Simulation summary

In experiments on W18O49 (P2/m), the volume is 13.13 Å³/atom (diffraction). With r²SCANh, we obtain for W18O49 in P2/m a mean atomic volume of 13 Å³ per atom. Calculations on KH₃Se₂O₆ in Pbcn with r²SCAN+D4 yield a mean atomic volume of 13 Å³ per atom.